formula; symmetry; system; method; remark; result; expt.
HfN5Ti2Zr2(0 0 1) surface; Immm, no. 71; d_slab = 15.6 Å; r2SCAN+SOC; doubtful; density of states within about 0.2 eV of the Fermi level 0.440 states/eV per atom; -
Ti2NbCN2; I4mm; -; HSE; -; density of states within about 0.4 eV of the Fermi level 0.272 states/eV per atom; -
alpha-PbO2-type tin dioxide; Pbcn, no. 60; Sn-site Pd (PdSn), 1 in every 8 substituted; GGA-PBEsol; -; "computed widest gap near the Fermi level 1.206 eV; computed gap between filled and empty levels 1.206 eV"; SnO2 (Pbcn): band gap = 3.74 eV (film, optical transmission)
F12Na2OsRu; C2, no. 5; -; GGA-PBEsol; -; volume 14.8 Å³/atom; -
YCuO3; Pbcm; (010) surface, 12.1 Å film; GGA-PBEsol; -; computed smallest direct gap 0.845 eV; -
Hg2Mg3Se5; I-4m2, no. 119; -; GGA-PBEsol; -; elastic Debye temperature 184.7 K; -
HfN4TiZr2; P3m1, no. 156; -; GGA-PBEsol; -; energy of formation -1.82 eV/atom; -
Zn2InAl2; I4/mmm; (100) surface, 4.0 Å film; r2SCAN+SOC; doubtful; density of states within about 0.2 eV of the Fermi level 0.558 states/eV per atom; -